Compound	Space group	Functional	Result	experiment
Rh4Ga2P	P4/mmm	r2SCAN	atomic volume 13.8 Å3/atom	-
LiBO2	Cc	r2SCAN	theoretical minimum direct band gap 9.25 eV	LiBO2 (P21/c): optical gap 7.56 eV (vacuum-UV transmission cutoff)
NbCrS2	Pc	r²SCAN+rVV10, by a search for non-collinear orders	net moment μ_net with unconstrained spin directions 0.00 μB per formula unit	-
Mn6Ba2Li2P4OSe2	I4/mmm	r2SCAN	maximum on-site magnetic moment 3.89 Bohr magnetons; magnetization 0.00 T; energetic preference for ferromagnetism over the lowest-lying alternative ordering -413 meV per magnetic atom	-
Re2MoNaO6	P63/mcm	r2SCAN	heat of formation -1.54 eV atom⁻¹	-
Ti3AlTbCa3O12	Pc	B3LYP	calculated density 4.79 g/cm3; decomposition energy (negative if stable) 31 meV per atom	-
V2CsF6	Imma	r²SCAN+U	theoretical energy gap 0.00 eV	-
VCs8As14O3F	P1	HSE06	theoretical minimum direct band gap 2.12 eV; theoretical band-gap energy (incl. SOC) 2.07 eV	-
Nb2MgSi	Fmm2	r2SCAN	atomic volume 17.9 Å3/atom	-
Bi2ZrY2Se	P63/mmc	r2SCAN	heat of formation -1.14 eV atom⁻¹	-
AlMn3B	Pm-3m	r2SCAN	maximum on-site magnetic moment 2.96 Bohr magnetons; magnetization 1.67 T; magnitude of the spin polarisation of the Fermi-level density of states 21 %; energetic preference for ferromagnetism over the lowest-lying alternative ordering 57 meV per magnetic atom	-
CrO(PO4)	P4/n	r²SCAN+U	atomic volume 11.5 Å3/atom	-